Simulation summary

Compound; Symmetry; Case; experiment; Functional; Atomic volume [A^3/atom]
cubic Ba2ZrRuO6; Fm-3m, No. 225; -; -; DFT-PBE; 14.1
tetragonal SrO; P4/nmm, No. 129; -; SrO (Fm-3m): volume = 17.19 Å³/atom (298 K, diffraction); rev-vdW-DF2; 17.0
hexagonal close-packed Ru; -; -; volume = 13.55 Å³/atom (diffraction); DFT-PBE; 13.8
monoclinic In6P5As; Cm, No. 8; -; -; PET-OMAD-S (machine-learned potential); 25.9
InGa3Al2N6; Cm; +1.5% biaxial strain in the (010) plane; -; DFT-PBEsol; 11.9
monoclinic ZrSSe; P21/m, No. 11; -; -; PBE+D3(BJ); 23.1
Mg10GeBi; C2; -; -; PBE+D3(BJ); 21.7
tetragonal Bi; P4/nmm, No. 129; -; Bi (R-3m): volume = 35.07 Å³/atom (78 K, diffraction); MACE-MPA-0 (machine-learned potential); 34.8